Simulation summary

Q: What does PBE give for Y2C (diyttrium carbide) (R-3m, rhombohedral) (+3% [0001] uniaxial strain, lateral dimensions fixed)?
A: The density of states within about 0.2 eV of the Fermi energy is 0.916 states/eV per atom, the mean carrier speed at the Fermi energy is 2.295 10⁵ m/s, the energy difference ΔE with respect to the unstrained lattice is 5.908 meV atom⁻¹ and the longitudinal stress in uniaxial tension (+) or compression (−) is 2.663 GPa.

Task: estimate the PBEsol result for InP (indium phosphide) (at 4 GPa).
Answer: hole eff. mass (directional harmonic avg.) 0.146 m₀, GH 31.70 GPa, Young's modulus (Voigt–Reuss–Hill average) 84.59 GPa, elastic stiffness constant C11 111.3 GPa and elastic stiffness constant C12 71.87 GPa
In the lab, InP (F-43m) at ambient pressure shows a hole mass of 0.64 m_e (density-of-states), a shear modulus of 34 GPa and a Young's modulus of 89 GPa. In the lab, InP (cubic ZnS structure, F-43m) at ambient pressure shows a C12 of 57.6 GPa. In the lab, InP (zinc-blende, F-43m) at ambient pressure shows a C11 of 102.2 GPa (single crystal, 298 K, average of three measurements, ultrasound velocity).

Q: What does GW (G0W0 from PBE) give for 2H-silver indium oxide?
A: The calculated bandgap energy is 1.50 eV.
In the lab, AgInO2 (3-layer polytype, R-3m) shows a band gap of 2.1 eV (powder, diffuse reflectance).

Q: What does PBE+D4 give for β-lithium nitride (P63/mmc, hexagonal) (ε_[1-100] = +1.5%, uniaxial)?
A: The energy difference ΔE with respect to the unstrained lattice is 0.548 meV atom⁻¹ and the longitudinal stress in uniaxial tension (+) or compression (−) is 1.413 GPa.

Q: What does PBEsol give for cubic strontium chloride?
A: The calculated minimum vertical band gap is 5.345 eV.
Measurements on it find a band gap of 7.5 eV (Cl K and L2).

Task: estimate the r2SCAN result for Zr2CP (P-3m1).
Answer: bulk modulus K 171 GPa

Task: estimate the LDA result for TiW2 (P-3m1, trigonal).
Answer: cell volume per atom 15.2 A^3/atom

Task: estimate the LDA result for TiCoAs (F-43m, cubic) (cell parameters taken from TiCoSb).
Answer: magnetic moment per atom 0.00 Bohr magnetons per atom

Task: estimate the PBEsol result for CsCl-type ScZn.
Answer: bulk modulus K 84 GPa

Q: What does LDA give for Zn2STe (R3m) (-1% uniaxial strain along [0001])?
A: The hole eff. mass (directional harmonic avg.) is 0.198 m₀, the energy difference ΔE with respect to the unstrained lattice is 0.707 meV atom⁻¹ and the longitudinal stress in uniaxial tension (+) or compression (−) is -0.972 GPa.

Q: What does r2SCAN give for NbTa2 (P-3m1, trigonal)?
A: The lowest ω_opt(Γ) (< 0 if imaginary) is 99.70 cm⁻¹.

Q: What does PET-MAD-S 1.6+D3(BJ) (machine-learned potential) give for rocksalt cesium fluoride (Fm-3m, cubic) (at 6 GPa)?
A: The cell volume per atom is 22.9 A^3/atom.
When CsF (Fm-3m) at ambient pressure is measured, the volume is 27.11 Å³/atom (diffraction).